DFT results

Q: What does r²SCAN+rVV10 give for MgB4 [No. 12]?
A: The atomic volume is 9 Å^3/atom.
In experiments on MgB4 (Pnma), the volume is 9.04 Å³/atom (diffraction).

Q: What does r²SCAN+rVV10 give for Nb3Se8Cl4 [P-1]?
A: The atomic volume is 25 Å^3/atom.

Task: estimate the DFT (r2SCAN) result for paramontroseite VO2 [Pnma].
Answer: mass per unit volume 4.29 g/cm3 and cohesive energy 6.01 eV per atom
In the lab, it shows a density of 4 g/cm³ (paramontroseite, orthorhombic). In the lab, VO2 (P21/c) shows a cohesive energy of 5.96 eV per atom (heats of formation).

Q: What does r²SCAN+rVV10 give for Nb10S16F3 [No. 156]?
A: The formation energy from the elements is -1.5 eV per atom.

Task: estimate the DFT (r2SCAN) result for Ta5Ge4 [No. 87].
Answer: net magnetization 0.0 μB per atom

Task: estimate the r²SCAN+rVV10 result for Rb2HI [No. 166].
Answer: mass per unit volume 3.33 g/cm3, energy above the lowest-energy combination of other phases 45 meV per atom and cohesive energy 2.31 eV per atom

Task: estimate the DFT (r2SCAN) result for the (0 1 0) surface of Si2ON2 [No. 46].
Answer: surface energy σ 2.3 J/m2

Q: What does DFT (r2SCAN) give for Sc3Si2 [P63mc]?
A: The G is 66 GPa and the Young's modulus E is 158 GPa.